Simulation summary

Formula & Space group & Case & Method & Remark & Result & lab value \\
\hline
Ti & - & (10$\bar{1}$0) slab, approx. thickness 10 Å, Al instead of the outermost Ti & PBEsol & - & mean distance to the nearest neighbour 2.787 Å; height between the outermost atoms 8.402 Å; distance from a replaced site to the nearest atom of the rest of the film 2.840 Å & - \\
wurtzite AlP & P63mc & (10-10) surface, 16.7 Å film & r2SCAN & - & electron affinity 3.81 eV & - \\
CuNiSi & F$\bar{4}$3m & - & revPBE & - & formation energy -0.02 eV per atom & - \\
L10 FeNi (1 1 0) surface & P4/mmm & 7.1 Å slab & PET-OMat-S (machine-learned potential) & - & surface energy 2.49 J/m² & - \\
ordered Ta$_{0.5}$Nb$_{0.5}$SSe & Cm & - & rev-vdW-DF2 & - & density of states within about 0.2 eV of the Fermi level 0.705 states/eV per atom & - \\
BiHg$_3$SbS$_2$Cl$_8$ & Cm & - & r2SCAN0+D4 & doubtful: it includes the strain energy of another functional's geometry & energy of mixing from Hg3Bi2S2Cl8 and Hg3Sb2S2Cl8 in the C2/m structure 0.263 meV/atom & - \\
SnPbTe$_2$ & R$\bar{3}$m & - & BLYP & doubtful: it includes the strain energy of another functional's geometry & formation energy -0.32 eV per atom & - \\
ordered Ge$_{0.25}$Si$_{0.75}$O$_2$ & Cmmm & neutral O self-interstitial, 24-atom cell, chemical potentials of the pure elements & MS2 & doubtful: it includes the strain energy of another functional's geometry & formation energy 4.42 eV & - \\
ZrNCl & R-3m & sheet, 2 layers & rev-vdW-DF2 & - & hole mass (harmonic mean over directions) 1.510 m_e & - \\
SiC & Imm2 & neutral Si vacancy, under +2.25% of biaxial strain in the (110) plane, 32-atom cell, Si-rich & WC & doubtful: it includes the strain energy of another functional's geometry & formation energy 7.93 eV & - \\
Co$_2$PdPtSiGe$_3$ & Pm & - & MACE-MPA-0 (machine-learned potential) & - & bulk modulus 149 GPa & - \\
SnHfO$_4$ & P2$_1$2$_1$2 & - & PBEsol & - & volume 12.0 Å³ per atom & - \\
NbMoS4 & C2/m & sheet, 2 layers & r2SCAN+rVV10 & - & density of states within about 0.2 eV of the Fermi level 0.471 states/eV per atom & - \\
GeSiN2O & P21 & Al substituting for Si, 1 in 6 & MACE-MPA-0 (machine-learned potential) & - & substitution energy 0.27 eV & - \\
1T-HfS$_2$ & P$\bar{3}$m1 & 2D form, 1 ML & optB86b-vdW & - & electron affinity 5.21 eV & - \\
Na2AgCuI4 & P-42m & - & PET-MAD-S 1.6 (machine-learned potential) & - & volume 36.6 Å³ per atom & - \\
MnP-type NiSi (0 0 1) surface & Pnma & 5.5 Å slab & PBEsol & - & surface energy 2.15 J/m² & - \\
ordered Ga$_{0.5}$Al$_{0.5}$P (11$\bar{2}$0) surface & R3m & 5.8 Å slab & HSE06@PBE & - & ionization potential 6.03 eV & - \\
Ni$_2$CoFe$_2$ & I4mm & - & MEAM (force field) & without LO-TO splitting & highest zone-center phonon frequency 289 cm⁻¹ & - \\
PtTe$_2$ & - & P incorporated on the Te sublattice in a sheet, 12.5% P-doped & PW91 & doubtful & work function 4.56 eV & - \\
trigonal Mg$_3$Sb$_2$ & - & at a (0001) biaxial strain of -1.5% & PBEsol & - & lattice constant a 4.484 Å; lattice constant c 7.237 Å & unstrained Mg3Sb2 (La2O3 type, P-3m1): a = 4.582, c = 7.243 Å (alpha form) \\
calcite-type InBO$_3$ & - & neutral O vacancy, 40-atom cell, chemical potentials of the pure elements & PBEsol & doubtful: it includes the strain energy of another functional's geometry & formation energy 5.61 eV & - \\
vulcanite CuTe & Pmmn & - & r2SCAN+D3(BJ) & - & lattice constant a 3.219 Å; lattice constant b 3.956 Å; lattice constant c 7.040 Å & a = 3.1, b = 4.02, c = 6.86 Å (diffraction, on the paper's own axes) \\
GeBi2Te4 & R-3m & sheet, 1 layer & rev-vdW-DF2 & - & electron affinity 4.38 eV & - \\